First-principles data

r2SCAN predicts that SrRh2Se4 (#13) has a mean atomic volume of 22.2 Å³/atom.
r²SCAN+rVV10 gives GeSi2Te5 (#14) a mean atomic volume of 32.7 Å³/atom.
r2SCAN gives γ-Li3PO4 a mean atomic volume of 9.8 Å³/atom. Measurements on it find a volume of 9.89 Å³/atom (diffraction).
r²SCAN+rVV10 gives Bi3SbTe6 (#160) a mean atomic volume of 34.5 Å³/atom.